DFT results

formula	space group	method	atomic volume [Å3/atom]	lab value
EuIBr	Pnma	r²SCAN+rVV10	31.9	volume = 32.41 Å³/atom (293 K, diffraction)
CaCr<sub>2</sub>F<sub>12</sub>	No. 2	r²SCAN+U+rVV10	13.0	-
BaVF<sub>6</sub>	No. 2	r²SCAN+U	13.9	-
Ti<sub>7</sub>Sn<sub>3</sub>O<sub>20</sub>	No. 65	r²SCAN	10.9	-
SrRuO<sub>3</sub> (SRO)	No. 11	r²SCAN	13.1	SrRuO3 (Pnma): volume = 12.08 Å³/atom (diffraction)
Ca2MgAsN	P4/mmm	r²SCAN	19.1	-
RbCaF<sub>3</sub> (rubidium calcium fluoride)	No. 221	r²SCAN	17.6	volume = 17.56 Å³/atom (diffraction)
PdSe<sub>2</sub> (palladium diselenide)	No. 14	r²SCAN+rVV10	21.9	PdSe2 (Pbca): volume = 21.20 Å³/atom (diffraction)
SmMnO3	Pnma	r²SCAN+U	11.8	volume = 11.66 Å³/atom (296 K, diffraction)
CuHg2InS4	Pmn21	r²SCAN	23.5	-
Sr<sub>3</sub>CdIrO<sub>6</sub>	No. 167	r²SCAN	14.2	-
Ba<sub>2</sub>Fe<sub>2</sub>OSe<sub>2</sub>F<sub>2</sub>	No. 139	r²SCAN	19.1	volume = 19.08 Å³/atom (293 K, diffraction)
LaCoPO	P4/nmm	r²SCAN	16.4	-
TeSe2	R-3m	r²SCAN+rVV10	28.0	-
ZnAlF<sub>5</sub>·2H<sub>2</sub>O	No. 74	r²SCAN	9.2	-
ordered Mg<sub>0.2</sub>Zn<sub>0.8</sub>Te	No. 156	r²SCAN+rVV10	29.1	-
PrOBr	P4/nmm	r²SCAN	21.6	volume = 20.59 Å³/atom (293 K, diffraction)
Ag<sub>5</sub>BiF<sub>8</sub>	No. 119	r²SCAN	14.8	-
covellite copper(II) sulfide	-	r²SCAN	16.8	volume = 17.04 Å³/atom (diffraction)
Y2Pd2O7	Fd-3m	r²SCAN	11.8	-
Y2Pt2Sn	C2/c	r²SCAN	21.8	-
Sr<sub>7</sub>Nb<sub>6</sub>O<sub>21</sub>	No. 148	r²SCAN	13.3	volume = 13.20 Å³/atom (diffraction)
LiFe<sub>2</sub>F<sub>6</sub>	No. 102	r²SCAN+U	11.2	volume = 11.34 Å³/atom (diffraction)
Sr<sub>4</sub>Zr<sub>4</sub>O<sub>11</sub>	No. 1	r²SCAN	14.7	-
GeSbTe<sub>3</sub>	No. 11	r²SCAN+rVV10	30.3	-
Ca<sub>2</sub>PO<sub>3</sub>N	No. 62	r²SCAN	12.3	-
La<sub>2</sub>P<sub>3</sub>N<sub>7</sub>	No. 15	r²SCAN	12.4	-
Mg<sub>2</sub>InSbO<sub>6</sub>	No. 146	r²SCAN	11.2	-
NaNbS<sub>2</sub>	No. 194	r²SCAN	17.9	volume = 17.81 Å³/atom (diffraction)
AgBiP<sub>2</sub>S<sub>6</sub>	No. 2	r²SCAN+rVV10	21.9	volume = 21.67 Å³/atom (293 K, diffraction)
CaAlH5	P21/c	r²SCAN	9.9	volume = 10.15 Å³/atom (diffraction)
Cu(HSeO3)2	P21/c	r²SCAN	12.6	-